DFT results

Compound  Symmetry  Case  Theory  Remark  Calculated band gap [eV]  experiment
TiRhPtIn intermetallic  #119  on the lattice of ScRhPtIn  vdW-DF-cx  -  0.00  -
Lu2OSeF2  R-3m  -  AM05  -  2.62  -
CuZnAlSe3 (copper zinc aluminum selenide)  #8  -  TASK  -  1.84  -
LaLuS2F2  C2/m  -  DD-RSH-CAM+SOC  -  3.70  -
HfTiS6 (hafnium titanium sulfide)  #6  -  DD-r2SCANH  -  1.59  -
Li2CaSiSe4  #82  -  DFT (LDA)  -  2.53  -
Ir2PtCuAl2 intermetallic  #5  -  hybrid DFT (HSE06)  -  0.00  -
Ba4Mn4Sn3Ge (barium manganese tin germanide)  #107  -  hybrid DFT (HSE06)  not the ground state  0.00  -
Ga2NP  P3m1  +2.4% biaxial strain in the (10-10) plane, other dimensions held  hybrid DFT (HSE06)  -  0.00  -
Ga3Al2AsSb4  #44  +1.5% uniaxial strain along [010]  hybrid DFT (HSE06)  -  0.89  -
GeClI  #62  on the lattice of SnClI  GW (G0W0 from r2SCAN)  -  3.45  -
Al5P4As  I-4m2  at 1 GPa  hybrid DFT (HSE06)  -  2.18  -
antiperovskite Mn4N  #221  at 6 GPa  HSE03  -  0.00  -
CuBrCl  #11  -  HSE06+D3(BJ)  doubtful  1.69  -
CsRb2P (cesium rubidium phosphide)  #225  on the lattice of CsRb2As  HSE12s  -  1.23  -
Zn5Se3STe  #8  -  DD-r2SCANH  -  2.45  -
Pt3In4  Cmmm  -  OFR2  -  0.00  -
ZnCN2  #119  -  M06-SX  -  4.43  ZnCN2 (I-42d): band gap 4.32 eV (indirect gap)
TiV2MoN4 (titanium vanadium molybdenum nitride)  #156  -  HSEsol  -  0.00  -
VMnGa intermetallic  #107  +0.75% uniaxial strain along [001]  DFT (r2SCAN)  -  0.00  -
Zr4CN2  #119  -  HSEsol  -  0.00  -
ScTiSnN  P-6m2  -  DFT (r2SCAN)  -  0.00  -
CaBi2O4 (calcium bismuth oxide)  #166  -  rVV10  -  2.22  -
AuRhS2  R-3m  -  TASK  -  1.12  -
Rb4I3BrF4  Amm2  -  GW (G0W0 from r2SCAN)  -  4.55  -
Ga4B3Sb7  #160  -  MS1  -  0.00  -
Cd2STe  #115  +1.2% uniaxial strain along [100]  B3LYP  -  1.55  -
La2O2BrI  #99  -  DD-r2SCANH  -  5.64  -
Ta3AuZn2 intermetallic  #123  on the lattice of Ta3CuZn2  r2SCAN-L  -  0.00  -
In4BAs5  #160  -  DFT (r2SCAN)  -  0.00  -
ZrPd2O6  P-31m  -0.5% uniaxial strain along [1-100]  ωB97X  doubtful: the k-points may have missed a band edge, or a crossing of bands  7.71  -
CaAgSi3  I4mm  -  optB86b-vdW  -  0.00  -